Within DFT (r2SCAN), RuCoSnAl [P4mm] (under biaxial strain of +2% in the (001) plane) is found to have a mean density of states in a window of roughly ±0.2 eV centred on E_F of 0.289 states/eV per atom, a spin polarization P close to the Fermi level of 9.96 % and a largest local magnetic moment (spin contribution) of 0.902 μ_B.
ZrNbMn [Imma] was studied in PW91, where its mean density of states in a window of roughly ±0.2 eV centred on E_F equals 0.872 states/eV per atom and its largest local magnetic moment (spin contribution) equals 0.000 μ_B.
Within PBEsol+D3(BJ), In2AlBi3 [P3m1] (in the In2AlSb3 lattice) is found to have a mean density of states in a window of roughly ±0.2 eV centred on E_F of 0.044 states/eV per atom.
Within DFT (PBEsol), CrTiHfN3 [Imm2] is found to have a mean density of states in a window of roughly ±0.2 eV centred on E_F of 0.349 states/eV per atom, a spin polarization P close to the Fermi level of -17.91 % and a largest local magnetic moment (spin contribution) of 1.935 μ_B.
Within rVV10+U, LaBiFe2O6 [R3] (non-spin-polarized) is found to have a mean density of states in a window of roughly ±0.2 eV centred on E_F of 0.790 states/eV per atom.
Within DFT (r2SCAN), rocksalt ScS [Fm-3m] (under biaxial strain of -1% in the (001) plane) is found to have a mean density of states in a window of roughly ±0.2 eV centred on E_F of 0.506 states/eV per atom, a mean carrier speed at the Fermi energy of 7.541 10⁵ m/s, an E(ε) − E(0) of 3.294 meV per atom and a mean in-plane stress σ_∥ (positive = tensile) of -2.909 GPa.
Within DFT (PBE), C1b NiMnSb is found to have a mean density of states in a window of roughly ±0.2 eV centred on E_F of 0.254 states/eV per atom, a mean carrier speed at the Fermi energy of 7.873 10⁵ m/s, a spin polarization P close to the Fermi level of 94.41 % and a largest local magnetic moment (spin contribution) of 3.687 μ_B. When NiMnSb (F-43m) is measured, the ordered moment is 3.79 μB (for Mn, at 15 K, by polarised neutron scattering).
δ′-NbN was studied in WC, where its mean density of states in a window of roughly ±0.2 eV centred on E_F equals 0.206 states/eV per atom and its mean carrier speed at the Fermi energy equals 4.565 10⁵ m/s.
Within WC, OsAgS3 [R3c] is found to have a mean density of states in a window of roughly ±0.2 eV centred on E_F of 0.667 states/eV per atom.
L12 Ni3Fe was studied in DFT (r2SCAN), where its mean density of states in a window of roughly ±0.2 eV centred on E_F equals 0.589 states/eV per atom, its spin polarization P close to the Fermi level equals -57.29 % and its largest local magnetic moment (spin contribution) equals 3.141 μ_B. Experiment gives it an ordered moment of 3.1 μB (single crystal, for Fe, 300 K, atomically ordered, neutron scattering).
Within DFT (r2SCAN), antifluorite Mg2Sn [Fm-3m] (strained +4.5% in shear between [001] and [110]) is found to have a mean density of states in a window of roughly ±0.2 eV centred on E_F of 0.035 states/eV per atom, an E(ε) − E(0) of 6.511 meV per atom and a shear stress component of 1.758 GPa.
Within DFT (PBEsol), ScRu [Pm-3m] (in the TiRu lattice) is found to have a mean density of states in a window of roughly ±0.2 eV centred on E_F of 0.715 states/eV per atom and a mean carrier speed at the Fermi energy of 6.203 10⁵ m/s.